Simulation summary

When IrCoAl₂ (space group P4/mmm) (under uniaxial strain of +2% in the [110] direction) is calculated with PBEsol, the total magnetic moment per atom is 0.05 μB/atom.
When MnFeNi6 (space group Fm-3m) (-0.75% biaxial strain in the (001) plane) is calculated with PBEsol, the total magnetic moment per atom is 1.21 μB/atom.
We ran PBEsol on RuCo₈Ni (space group P3m1) and found that its total magnetic moment per atom is 1.27 μB/atom.
When L10 CoPd is calculated with RPBE, the total magnetic moment per atom is 1.14 μB/atom. Experiment gives CoPd (phase not stated) a saturation moment per atom of 1.16 μB.
We ran optB86b-vdW on VAlO₃ (space group R3̄) ((0001)-plane biaxial strain: -3%) and found that its total magnetic moment per atom is 0.20 μB/atom.
When LaCrGe3 (space group P63/mmc) (spins alternating (0001) planes) is calculated with PBE, the total magnetic moment per atom is 0.00 μB/atom. As measured, LaCrGe3 (hexagonal, P63/mmc) has a saturation moment per atom of 0.25 μB.
We ran PBE+U on Cu2V3TaO8 (space group R-3m) and found that its total magnetic moment per atom is 0.43 μB/atom.
When Hf₄CrN₅ (space group I4/m) ((001)-plane biaxial strain: -2%) is calculated with PBEsol, the total magnetic moment per atom is 0.18 μB/atom.